DFT results

Q: What does DFT-r2SCAN give for Cu₄In₃GaO₈ (P-3m1)?
A: The ΔH_f is -1.33 eV atom⁻¹.

Q: What does MACE-MPA-0 (machine-learned potential) give for BaMgPd₂ (R-3m)?
A: The frequency of the lowest Γ-point optical mode (negative values denote imaginary frequencies) is 53.19 1/cm.

Q: What does PET-OMat-S (machine-learned potential) give for MgZn3S4 (P3m1)?
A: The volume per atom is 20.9 Å3/atom.

Task: estimate the DFT (LDA) result for Li2GeSe2Te (Imm2) (-1.5% biaxial strain in the (001) plane).
Answer: calculated electronic band gap 0.96 eV

Q: What does DFT-r2SCAN give for Ag₃Cu (P4/mmm)?
A: The ΔH_f is 0.06 eV atom⁻¹.

Task: estimate the HSE06+D3(BJ) result for Cu₂MoBr₆ (R-3) ((0001) plane strained biaxially by +1.2%).
Answer: magnetic moment per atom 0.22 μB/atom

Q: What does WC give for TaN (P-62m) (+1.6% biaxial strain in the (0001) plane)?
A: The volume per atom is 11.6 Å3/atom.
As measured, unstrained TaN (P-62m) has a volume of 11.34 Å³/atom (diffraction).

Q: What does DFT-r2SCAN give for CrWPt2 (C2/m)?
A: The density of electronic states g(E) within roughly 0.4 eV on either side of the Fermi level is 0.802 states/eV per atom, the spin polarization near the Fermi level is 27.48 % and the largest single-site spin moment (m_max) is 3.044 μ_B.